Calculated properties

Calculations on Ba8Ca8F56Mo7Te in P1, no. 1 with r2SCAN+U (remark: the magnetic order is undecided) yield a largest atomic magnetic moment of 1.74 Bohr magnetons, a saturation magnetization of 0.21 T and an energetic preference for ferromagnetism over the lowest-lying alternative ordering of 0.0 meV per magnetic atom.
Calculations on AlCoMn2 in F-43m, no. 216 with DFT (r2SCAN) yield a largest atomic magnetic moment of 3.37 Bohr magnetons, a saturation magnetization of 0.46 T, a magnitude of the spin polarisation of the Fermi-level density of states of 71 % and an energetic preference for ferromagnetism over the lowest-lying alternative ordering of -109 meV per magnetic atom. Measurements on it find a saturation moment per atom of 0.4875 μB (polycrystal, 5 K, SQUID).
Calculations on N36RhW18Zn17 in C2/m, no. 12 with DFT (r2SCAN) (remark: the magnetic order is undecided) yield a largest atomic magnetic moment of 0.64 Bohr magnetons, a saturation magnetization of 0.02 T and an energetic preference for ferromagnetism over the lowest-lying alternative ordering of 0.0 meV per magnetic atom.
With DFT (r2SCAN), we obtain for C6Mn2Tb3 in P63/m, no. 176 (remark: 4f moments left out) a largest atomic magnetic moment of 2.34 Bohr magnetons, a saturation magnetization of 0.24 T, a magnitude of the spin polarisation of the Fermi-level density of states of 1 % and an energetic preference for ferromagnetism over the lowest-lying alternative ordering of 70 meV per magnetic atom.
With r2SCAN+U, we obtain for lanthanum orthoferrite (FeLaO3) a largest atomic magnetic moment of 3.93 Bohr magnetons, a saturation magnetization of 0.00 T and an energetic preference for ferromagnetism over the lowest-lying alternative ordering of -239 meV per magnetic atom. Measurements on it find an ordered moment of 4.4 μB (orthorhombic perovskite, for Fe, neutron diffraction) and a saturation magnetisation of 0.00829 T (orthoferrite (perovskite), 298 K, weak net moment of canted antiferromagnet).
Calculations on CaFe5As3 in P21/m with DFT (r2SCAN) yield a largest atomic magnetic moment of 3.15 Bohr magnetons, a saturation magnetization of 0.31 T, a magnitude of the spin polarisation of the Fermi-level density of states of 14 % and an energetic preference for ferromagnetism over the lowest-lying alternative ordering of -57 meV per magnetic atom.
Calculations on As2Co2O5 in P-1, no. 2 with r2SCAN+U (remark: the magnetic order is undecided) yield a largest atomic magnetic moment of 2.60 Bohr magnetons, a saturation magnetization of 0.29 T and an energetic preference for ferromagnetism over the lowest-lying alternative ordering of -3 meV per magnetic atom.
Calculations on MoO8P2Ra in P-1, no. 2 with r2SCAN+U yield a largest atomic magnetic moment of 1.11 Bohr magnetons, a saturation magnetization of 0.00 T and an energetic preference for ferromagnetism over the lowest-lying alternative ordering of -3 meV per magnetic atom.
Calculations on BiMg3O36V16 in P1, no. 1 with r2SCAN+U (remark: the magnetic order is undecided) yield a largest atomic magnetic moment of 1.29 Bohr magnetons, a saturation magnetization of 0.23 T and an energetic preference for ferromagnetism over the lowest-lying alternative ordering of -1 meV per magnetic atom.
Calculations on K3O7Ta2 in I4/mmm, no. 139 with DFT (r2SCAN) (remark: the magnetic order is undecided) yield a largest atomic magnetic moment of 0.39 Bohr magnetons, a saturation magnetization of 0.07 T, a magnitude of the spin polarisation of the Fermi-level density of states of 96 % and an energetic preference for ferromagnetism over the lowest-lying alternative ordering of 0.0 meV per magnetic atom.
Calculations on Co3FeNb2 in P63/mmc, no. 194 with DFT (r2SCAN) yield a largest atomic magnetic moment of 2.73 Bohr magnetons, a saturation magnetization of 0.00 T, a magnitude of the spin polarisation of the Fermi-level density of states of 0.00 % and an energetic preference for ferromagnetism over the lowest-lying alternative ordering of -7 meV per magnetic atom.
Calculations on RuIr3O8 in Immm with DFT (r2SCAN) yield a largest atomic magnetic moment of 0.49 Bohr magnetons, a saturation magnetization of 0.05 T, a magnitude of the spin polarisation of the Fermi-level density of states of 9 % and an energetic preference for ferromagnetism over the lowest-lying alternative ordering of 9 meV per magnetic atom.
Calculations on Fe3GaPt4 in P4/mmm, no. 123 with DFT (r2SCAN) yield a largest atomic magnetic moment of 3.32 Bohr magnetons, a saturation magnetization of 1.12 T, a magnitude of the spin polarisation of the Fermi-level density of states of 57 % and an energetic preference for ferromagnetism over the lowest-lying alternative ordering of 22 meV per magnetic atom.
With r2SCANh, we obtain for perovskite LaO3Pd a largest atomic magnetic moment of 0.51 Bohr magnetons and a saturation magnetization of 0.14 T.
With DFT (r2SCAN), we obtain for CoNi3O6 in R-3, no. 148 a largest atomic magnetic moment of 1.26 Bohr magnetons, a saturation magnetization of 0.40 T, a magnitude of the spin polarisation of the Fermi-level density of states of 100 % and an energetic preference for ferromagnetism over the lowest-lying alternative ordering of 7 meV per magnetic atom.
With r2SCAN+U, we obtain for MoNbO4 in Cmmm, no. 65 a largest atomic magnetic moment of 1.70 Bohr magnetons, a saturation magnetization of 0.00 T and an energetic preference for ferromagnetism over the lowest-lying alternative ordering of -69 meV per magnetic atom.
With DFT (r2SCAN), we obtain for C8N32NiSi15 in P1, no. 1 (remark: the magnetic order is undecided) a largest atomic magnetic moment of 1.81 Bohr magnetons, a saturation magnetization of 0.00 T and an energetic preference for ferromagnetism over the lowest-lying alternative ordering of -1 meV per magnetic atom.
Calculations on La2NiBi in Pnma with DFT (r2SCAN) yield a largest atomic magnetic moment of 0.07 Bohr magnetons, a saturation magnetization of 0.00 T and a magnitude of the spin polarisation of the Fermi-level density of states of 0.00 %.
With DFT (r2SCAN), we obtain for TiIrGe in Ima2 (remark: the magnetic order is undecided) a largest atomic magnetic moment of 0.60 Bohr magnetons, a saturation magnetization of 0.13 T, a magnitude of the spin polarisation of the Fermi-level density of states of 29 % and an energetic preference for ferromagnetism over the lowest-lying alternative ordering of 3 meV per magnetic atom.
With DFT-PBEsol, we obtain for AsHf15O56Y16 in R-3m, no. 166 (remark: the magnetic order is undecided) a largest atomic magnetic moment of 0.17 Bohr magnetons and a saturation magnetization of 0.01 T.
With DFT (r2SCAN), we obtain for Li24Nb7O32Ti in Cm, no. 8 (remark: the magnetic order is undecided) a largest atomic magnetic moment of 0.62 Bohr magnetons, a saturation magnetization of 0.02 T and an energetic preference for ferromagnetism over the lowest-lying alternative ordering of 0.0 meV per magnetic atom.
With DFT (r2SCAN), we obtain for Ti3FeAs2 in P-4m2 a largest atomic magnetic moment of 2.37 Bohr magnetons, a saturation magnetization of 0.00 T, a magnitude of the spin polarisation of the Fermi-level density of states of 0.00 % and an energetic preference for ferromagnetism over the lowest-lying alternative ordering of -261 meV per magnetic atom.
With r2SCAN+U, we obtain for W2O5 in P2/m a largest atomic magnetic moment of 0.66 Bohr magnetons, a saturation magnetization of 0.00 T, a magnitude of the spin polarisation of the Fermi-level density of states of 0.00 % and an energetic preference for ferromagnetism over the lowest-lying alternative ordering of -11 meV per magnetic atom.
With DFT (r2SCAN), we obtain for CaO8V3 in P21/m, no. 11 a largest atomic magnetic moment of 0.58 Bohr magnetons, a saturation magnetization of 0.00 T and an energetic preference for ferromagnetism over the lowest-lying alternative ordering of -3 meV per magnetic atom.
Calculations on Ir16NiSi15 in Cm, no. 8 with DFT (r2SCAN) (remark: the magnetic order is undecided) yield a largest atomic magnetic moment of 0.93 Bohr magnetons, a saturation magnetization of 0.03 T, a magnitude of the spin polarisation of the Fermi-level density of states of 15 % and an energetic preference for ferromagnetism over the lowest-lying alternative ordering of 4 meV per magnetic atom.
Calculations on In2V2O7 in C2/m with DFT (r2SCAN) yield a largest atomic magnetic moment of 0.76 Bohr magnetons, a saturation magnetization of 0.00 T and an energetic preference for ferromagnetism over the lowest-lying alternative ordering of -1 meV per magnetic atom.
Calculations on BaCuGa in P-6m2, no. 187 with DFT (r2SCAN) (remark: the magnetic order is undecided) yield a largest atomic magnetic moment of 0.10 Bohr magnetons, a saturation magnetization of 0.09 T and a magnitude of the spin polarisation of the Fermi-level density of states of 3 %.
Calculations on N2ScTi2 in P-3m1, no. 164 with DFT (r2SCAN) yield a largest atomic magnetic moment of 0.29 Bohr magnetons, a saturation magnetization of 0.00 T, a magnitude of the spin polarisation of the Fermi-level density of states of 0.00 % and an energetic preference for ferromagnetism over the lowest-lying alternative ordering of -7 meV per magnetic atom.
Calculations on Ga3HfNi12 in Im-3m, no. 229 with DFT (r2SCAN) yield a largest atomic magnetic moment of 0.25 Bohr magnetons, a saturation magnetization of 0.16 T, a magnitude of the spin polarisation of the Fermi-level density of states of 75 % and an energetic preference for ferromagnetism over the lowest-lying alternative ordering of 11 meV per magnetic atom.
With r2SCAN+U, we obtain for GaMn2O4 in Imma, no. 74 a largest atomic magnetic moment of 4.01 Bohr magnetons, a saturation magnetization of 0.00 T and an energetic preference for ferromagnetism over the lowest-lying alternative ordering of -30 meV per magnetic atom.
Calculations on CuGdS2 in P21/c, no. 14 with DFT (r2SCAN) (remark: the magnetic order is undecided) yield a largest atomic magnetic moment of 6.97 Bohr magnetons, a saturation magnetization of 0.00 T and an energetic preference for ferromagnetism over the lowest-lying alternative ordering of -1 meV per magnetic atom.
With r2SCAN+U, we obtain for BCu16In7O32 in C2, no. 5 (remark: the magnetic order is undecided) a largest atomic magnetic moment of 0.63 Bohr magnetons, a saturation magnetization of 0.00 T and an energetic preference for ferromagnetism over the lowest-lying alternative ordering of -9 meV per magnetic atom.